| Crystal | Space group | Case | observed | Method | Remark | Result |
|---|---|---|---|---|---|---|
| Cu2CdGeS4 | P1 | - | Cu2CdGeS4 (Pmn21): volume = 19.85 Å³/atom (diffraction) | r2SCAN | - | volume 19.8 A^3/atom |
| TmNiGe | #194 | keeping the TmAuGe lattice | - | PBEsol+DMFT | - | largest long-lived d-shell local moment in the paramagnetic state 0.111 μB; largest instantaneous d-shell moment m_inst 1.026 μB; quasi-particle mass in units of the bare band mass 1.338 |
| Y7LuC3N | #160 | pressurized to 4.5 GPa | - | HSE06 | - | volume 21.0 A^3/atom |
| Ca2Pd4AgSb3 | P-4m2 | - | - | PET-OMat-S (machine-learned potential) | - | second-order elastic constant C44 12.69 GPa; Poisson's ratio (Voigt–Reuss–Hill average) 0.421; longitudinal wave velocity of the polycrystalline aggregate 3.651 km s⁻¹; transverse elastic wave velocity in the polycrystal 1.346 km s⁻¹; Debye characteristic temperature from elastic data 161.6 K |
| Zn2LaAuTe4 | P2/m | - | - | r2SCAN | - | ρ 7.266 g cm⁻³; nearest-neighbor distance averaged over all atoms 2.749 Å; unit cell dimension a 7.178 Å; length of lattice vector b 4.389 Å; lattice constant c 7.386 Å; conventional unit cell angle β 106.4 deg |
| CrTi2HfN4 | Cmmm | +1% uniaxial strain along [010], other dimensions held | - | PBEsol | - | magnetization M 0.13 Bohr magnetons per atom |
| GaAl2Sb3 | #156 | - | - | PET-OMat-S (machine-learned potential) | - | ΔH_f -0.14 eV per atom |
| RbCo3O6 | #12 | - | - | PBEsol | - | near-Fermi-level density of states (DOS, window half-width ≈ 0.2 eV) 0.674 states/eV per atom; spin polarization near the Fermi level -89.47 %; highest spin magnetic moment among all atomic sites 0.542 μB |
| CoNi5 | #123 | - | - | HSE06 | - | near-Fermi-level density of states (DOS, window half-width ≈ 0.2 eV) 0.438 states/eV per atom; spin polarization near the Fermi level -54.46 %; highest spin magnetic moment among all atomic sites 2.143 μB |
| BaCaRuInO6 | #216 | - | - | SevenNet-l3i5 (machine-learned potential) | not the ground state | lowest ω_opt(Γ) (< 0 if imaginary) -197.1 cm^-1 |
| lead carbonate | #59 | - | PbCO3 (Pnma): band gap = 4.4 eV | HSE06 | - | theoretical min. direct gap 5.172 eV; optical transition energy (median) 8.732 eV |
| C14H12N2O4 | #2 | pressurized to 6 GPa | - | GLLB-SC | - | directional harmonic mean hole mass ⟨1/m_h*⟩⁻¹ 1.908 m₀ |
| Ta7TiAu4 | I4mm | - | - | r2SCAN | - | volume 17.6 A^3/atom |
| Ag2ZnSiO4 | #82 | - | - | AM05 | doubtful | directional harmonic mean hole mass ⟨1/m_h*⟩⁻¹ 2.177 m₀ |
| MoFe2Pt3 | #123 | (001) plane strained biaxially by -2.4% | - | PBEsol | - | magnetization M 1.04 Bohr magnetons per atom |
| C9H11NS3 | #1 | - | - | HSEsol | - | theoretical min. direct gap 3.898 eV; directional harmonic mean hole mass ⟨1/m_h*⟩⁻¹ 3.302 m₀ |
| W8Re | #139 | keeping the Nb8Re lattice | - | HSE12s | - | near-Fermi-level density of states (DOS, window half-width ≈ 0.2 eV) 0.466 states/eV per atom |
| HgZn4S2Te3 | #160 | (0001) plane strained biaxially by +1% | - | PBEsol | - | strain energy per atom 1.355 meV/atom; mean in-plane stress σ_∥ (positive = tensile) 0.936 GPa |
| CuMgAlSe3 | Cm | - | - | SevenNet-l3i5 (machine-learned potential) | - | volume 23.8 A^3/atom |
| FeB-type titanium monoboride | - | (010) plane strained biaxially by -2.4% | - | mBEEF | - | near-Fermi-level density of states (DOS, window half-width ≈ 0.2 eV) 0.452 states/eV per atom |
| Sr3Ir | P6322 | - | - | HSE06 | - | second-order elastic constant C33 42.64 GPa; second-order elastic constant C44 14.33 GPa; Poisson's ratio (Voigt–Reuss–Hill average) 0.254; longitudinal wave velocity of the polycrystalline aggregate 2.911 km s⁻¹; transverse elastic wave velocity in the polycrystal 1.672 km s⁻¹; Debye characteristic temperature from elastic data 160.8 K |
| tin selenide | #186 | - | SnSe (Fm-3m): volume = 27.27 Å³/atom (diffraction) | rev-vdW-DF2 | - | volume 29.1 A^3/atom |
| Nb2MnFeIr2Al2 | P-4m2 | - | - | r2SCAN | - | volume 14.8 A^3/atom |
| Cs3H2F | #139 | - | - | GW (G0W0 from PBEsol) | - | theoretical energy band gap 4.75 eV |